First-principles data

Q: What does LDA+U+SOC give for EuY2O4I (P4/mmm) (on the lattice of EuSb2O4I)?
A: The maximum spin magnetic moment on a single atom is 5.902 Bohr magnetons and the largest orbital moment magnitude on any atom is 0.846 Bohr magnetons.

Q: What does r2SCAN+D3(BJ)+SOC give for alpha-O (C2/m) (at 6 GPa)?
A: The maximum spin magnetic moment on a single atom is 0.831 Bohr magnetons and the largest orbital moment magnitude on any atom is 0.001 Bohr magnetons.

Task: estimate the rVV10 result for monoclinic MnCd₂I₅Cl (Cm) (+1.5% axial strain in the [100] direction).
Answer: maximum spin magnetic moment on a single atom 4.392 Bohr magnetons, E_strained − E_unstrained 0.776 meV/atom and uniaxial normal stress (compression negative) 0.483 GPa

Task: estimate the HSE12 result for rhombohedral VCaO₃ (R3c) (cell parameters taken from CaNbO₃).
Answer: maximum spin magnetic moment on a single atom 0.826 Bohr magnetons

Task: estimate the PBEsol result for Sr2MnSnO6 (I4/m) (-1.2% biaxial strain in the (001) plane).
Answer: maximum spin magnetic moment on a single atom 2.482 Bohr magnetons, E_strained − E_unstrained 3.363 meV/atom and average in-plane normal stress (+ tensile, − compressive) -3.809 GPa

Q: What does PBEsol+SOC give for Fr2MnI2Cl4 (I4/mmm) (+1% biaxial strain in the (001) plane)?
A: The maximum spin magnetic moment on a single atom is 3.325 Bohr magnetons and the largest orbital moment magnitude on any atom is 0.010 Bohr magnetons.

Task: estimate the vdW-DF-cx+U result for rhombohedral RuScBa₂O₆ (R-3m) (cell parameters taken from Ba₂LaRuO₆).
Answer: maximum spin magnetic moment on a single atom 1.866 Bohr magnetons
Measurements on unstrained RuScBa2O6 (Fm-3m) find an ordered moment of 2.04 μB (for Ru, 3 K, neutron powder diffraction).

Task: estimate the r²SCAN result for Mg3Mn2HgS6 (P3m1) (remark: not the ground state).
Answer: maximum spin magnetic moment on a single atom 4.434 Bohr magnetons